First-principles data

PBEsol run on Fe12Pt3Pd (I4/mmm), neutral Fe vacancy (next to 8 Fe and 4 Pt), 32-atom cell, from the pure elements finished: E_form = 1.60 eV
PBEsol run on La2OSe2 (Pnma) finished: formation energy = -2.60 eV per atom
r2SCAN run on hcp Y (P63/mmc), neutral Y vacancy, 36-atom cell finished: N(E) within ~0.4 eV of EF = 1.650 states/eV per atom
r2SCAN run on ordered Hf0.75Zr0.25Al3 (Amm2) finished: formation energy = -0.46 eV per atom
HSE06 run on WMoS3Se, Sc dopant on a Mo site in a sheet, 25% Sc-doped (remark: doubtful: the moment doesn't fit the electron count, so bands are partly filled on this k-mesh) finished: computed largest energy gap near the Fermi level = 0.814 eV, computed ε(lowest unoccupied) − ε(highest occupied) = 0.000 eV, M_tot per cell = 0.504 μ_B, largest on-site spin moment = 0.210 μ_B
RPBE run on HfNi2Sb (hafnium nickel antimonide) (P63/mmc), (10-10) facet, film 3.7 angstroms in thickness (remark: doubtful: it includes the strain energy of another functional's geometry) finished: specific surface energy = 2.19 J m-2
LDA run on SrIn2P2 (strontium indium phosphide) (P63/mmc), neutral vacant P site, pure-element reservoirs, 30-atom supercell (remark: doubtful: it includes the strain energy of another functional's geometry) finished: E_form = 2.51 eV
PBE run on TiO2 (titanium oxide) (Pnma), (001) facet, film 18.1 angstroms in thickness finished: mean nearest-neighbour distance = 1.852 Å, distance between the top and bottom atomic planes of the slab = 16.82 Å, shortest interatomic distance d_min = 1.793 Å
PBE run on intermetallic PdCo2 (P-3m1) finished: volume = 12.6 Å3/atom
PBEsol+D3(BJ) run on In2AlSb3 (I-4m2), (100) surface, 4.6 Å film finished: computed Eg = 1.07 eV
HSE06 run on 2H beta-GaSe finished: computed Eg = 1.72 eV; vs experiment: band gap 2.0 eV
r2SCAN run on Ca2MgWO6 (P21/c) finished: computed Eg = 3.77 eV